First-principles data

| crystal | space group | case | measured | theory | remark | result |
|---|---|---|---|---|---|---|
| (111) cubic YB6 surface | Pm-3m | 11.7 Å thick film | - | r2SCAN meta-GGA | - | D(E) averaged from about 0.2 eV below to about 0.2 eV above EF 0.112 states/eV per atom |
| (001) NaCl-type CsI surface | - | 7.8 Å thick film | - | r2SCAN meta-GGA | - | mean nearest-neighbor separation 3.833 angstrom; film thickness (nucleus to nucleus) 3.859 angstrom; minimum atomic pair distance r_min 3.833 angstrom |
| wurtzite GaN | P63mc | - | volume = 11.52 Å³/atom (diffraction) | PBE+D3(BJ) | - | volume per atom 11.9 Å³ per atom |
| (11-20) 211 MAX phase Ti2AlC surface | - | 4.6 Å thick film | - | optB88-vdW | - | work function φ 3.49 eV |
| Sn4TeS5Se2 | - | free-standing 2D crystal | - | PET-OMAD-S (machine-learned potential) | - | formation energy from the elements -0.35 eV atom⁻¹ |
| (001) rock-salt ZrN surface | Fm-3m | 18.2 Å thick film | - | GGA-PBE | - | D(E) averaged from about 0.2 eV below to about 0.2 eV above EF 0.312 states/eV per atom |
| (100) orthorhombic ScAlPAs surface | Pmn2_1 | 8.2 Å thick film | - | r2SCAN meta-GGA | doubtful: the cells may differ in a second way, such as a distortion that only some of them made, so their differences needn't come from the stated change | electron affinity χ 3.82 eV |
| (0001) hexagonal In3Sr surface | P6_3/mmc | 5.0 Å thick film | - | WC | doubtful | D(E) averaged from about 0.2 eV below to about 0.2 eV above EF 0.648 states/eV per atom |